Computed values

[DFT-r2SCAN] orthorhombic In₂Ga₃AsP₄ (Imm2, No. 44): volume = 22.8 Å³/atom
[r2SCAN+rVV10] trigonal Ir₂Ni intermetallic (P-3m1, No. 164), +1% uniaxial strain along [11-20]: volume = 13.1 Å³/atom
[HSE12] tetragonal Ag₂CdSiTe₄ (I-42m, No. 121): volume = 31.5 Å³/atom
[HSEsol] cubic nickel antimonide (NiSb₂) (Fm-3m, No. 225): volume = 20.6 Å³/atom [experiment: NiSb2 (Pnnm): volume 20.95 Å³/atom (diffraction)]
[DFT-r2SCAN] Na3LiSr2Se4 (Cm): volume = 26.8 Å³/atom
[PET-OMat-S (machine-learned potential)] monoclinic Sr₃Ca₃CoCu₂Al₃ (Cm, No. 8), at 2 GPa: volume = 28.5 Å³/atom
[optB88-vdW] tetragonal TiGeO₄ (I-4m2, No. 119): volume = 11.5 Å³/atom
[DFT-PBEsol] TaPd (P4/nmm), +0.8% uniaxial strain along [100]: volume = 16.1 Å³/atom
[DFT-HSE06] orthorhombic titanium vanadium tin oxide (TiVSn₂O₈) (Immm, No. 71): volume = 11.0 Å³/atom
[PET-MAD-S 1.6 (machine-learned potential)] Li3Sc3Ag3Al2Ga (Imm2), -1% biaxial strain in the (001) plane: volume = 16.8 Å³/atom
[PET-MAD-S 1.6 (machine-learned potential)] hexagonal hafnium molybdenum phosphide (HfMoP) (P-62m, No. 189): volume = 15.7 Å³/atom
[r2SCAN+SOC] rhombohedral Si₅C₂Ge₃ (R3m, No. 160), at 2 GPa: volume = 16.3 Å³/atom
[PET-OMAD-S (machine-learned potential)] wurtzite CdSe, +0.8% biaxial strain in the (11-20) plane: volume = 28.3 Å³/atom [experiment: unstrained CdSe (P63mc): volume 28.05 Å³/atom (diffraction)]
[DFT-PBEsol] YNiAs (P63/mmc): volume = 17.7 Å³/atom
[DFT (LDA)] rhombohedral nickel indium selenide (Ni₃In₂Se₂) (R-3m, No. 166), at 16 GPa: volume = 14.3 Å³/atom
[DFT (LDA)] CaRhNiSi2 (I-4m2): volume = 15.2 Å³/atom
[DFT-PBEsol] rhombohedral Ta₄Mo intermetallic (R-3m, No. 166): volume = 17.1 Å³/atom
[DFT-r2SCAN] monoclinic titanium nitride (TiN) (Cm, No. 8): volume = 10.6 Å³/atom [experiment: TiN (Fm-3m): volume 9.49 Å³/atom (diffraction)]
[DFT-PBEsol] orthorhombic Ga₂AlNP₂ (Imm2, No. 44), at 4 GPa: volume = 16.0 Å³/atom
[DFT-PBEsol] trigonal indium gallium aluminum antimonide (InGa₂Al₃Sb₆) (P3m1, No. 156), -1% biaxial strain in the (11-20) plane: volume = 29.4 Å³/atom
[HISS] tetragonal B₂AsN (P-4m2, No. 115): volume = 9.3 Å³/atom
[SevenNet-0 (machine-learned potential)] tetragonal perovskite PbTiO₃ (remark: doubtful: it relaxed to a cell whose proportions differ from the given one's by over 8%): volume = 14.3 Å³/atom [experiment: volume 12.68 Å³/atom (298 K, diffraction)]
[PBEsol+D3] orthorhombic Al₅P₃As₂ (Imm2, No. 44), at 2 GPa: volume = 20.7 Å³/atom
[r2SCAN+rVV10] monoclinic Ba₄SnSiS₈ (Pm, No. 6): volume = 28.0 Å³/atom